Calculated properties

crystal  space group  case  theory  calculated Eg [eV]  measured
CoSe2  Fd-3m, cubic  -  HSE06  0.0  CoSe2 (pyrite, Pa-3): band gap = 0 eV (a metal, no gap)
BC2V6  R-3  -  HSE12s  0.0  -
Ti2V2W3 (10-11) surface  R-3m, rhombohedral  3.7 Å thick film  HSE06  0.0  -
Al2CaCu2 (100) surface  P4/nmm, tetragonal  8.3 Å thick film  HSE06  0.0  -
LuPt5As  P4/mmm  -  r2SCAN  0.0  -
O3PdSe  C2/m, monoclinic  -  DD-RSH-CAM  3.9  O3PdSe (P21/m): optical gap = 2.71 eV (nanostructure, 2 layers, UV-vis absorption)
Ti5VRh6  Immm  (001) surface, 18.1 Å film  BEEF-vdW  0.0  -
Ni7In3  C2/m  -  HSE06  0.0  -
Cd4MgS5 (100) surface  I-4m2, tetragonal  4.1 Å thick film  HSE06  3.2  -
Al3Sc5 (100) surface  I4/mmm, tetragonal  10.9 Å thick film  r²SCAN+rVV10  0.0  -
Ba3Sc2Bi4  C2/m  (010) surface, 9.9 Å film  HSE06  0.7  -
SScZr  P4/nmm, tetragonal  -  SG4  0.0  -